Computed values

optB88-vdW gives Pt3SSe5 in P3m1 (-1% isotropic strain within the (0001) plane) a calculated bandgap of 0.00 eV.
SCAN gives Sr2HfZrO6 in C2/m a calculated bandgap of 4.23 eV.
HSE06@PBE gives W2S3Se in P3m1 a calculated bandgap of 1.26 eV.
PBEsol gives Ge5Si in Imm2 (-2% uniaxial strain along [100]) (remark: doubtful: the gap is so narrow that the bands may be crossed or inverted) a calculated bandgap of 0.10 eV.
In experiments on ReSSe (alloy, P-1), the optical gap is 1.39 eV (exciton peak in optical absorption). WC gives ReSSe in R3m a calculated bandgap of 0.00 eV.
When SiC (P63mc) is measured, the band gap is 3.2 eV (2H). r²SCAN+D3(BJ) predicts that 2H-SiC in P6_3mc has a calculated bandgap of 2.67 eV.
PBEsol predicts that FeCoNi2 intermetallic in Pmm2 (+2.4% isotropic strain within the (010) plane) has a calculated bandgap of 0.00 eV.
HSE06 predicts that SnPbSeTe in R3m (uniaxial [0001] strain of -3.6%, laterally clamped) has a calculated bandgap of 0.23 eV.
Experimentally, ZrO2 (Fm-3m) has a band gap of 5.8 eV (cubic fluorite, indirect). GW (G0W0 from PBE) predicts that cubic ZrO2 has a calculated bandgap of 4.77 eV.
As measured, unstrained GaP0.5As0.5 (alloy, F-43m) has a band gap of 2.05 eV. HSE06@PBE predicts that ordered GaP0.5As0.5 in Pmn2_1 (uniaxial [010] strain of +2.4%, laterally clamped) has a calculated bandgap of 1.69 eV.
vdW-DF2 predicts that ordered Si0.5Ge0.5C7 in Imm2 has a calculated bandgap of 2.04 eV.
Experimentally, TiSe2 (1T, normal (undistorted) phase, P-3m1) at ambient pressure has a band gap of 0.08 eV (single crystal, ARPES). LDA (VWN) gives 1T-TiSe2 (P = 2 GPa) a calculated bandgap of 0.00 eV.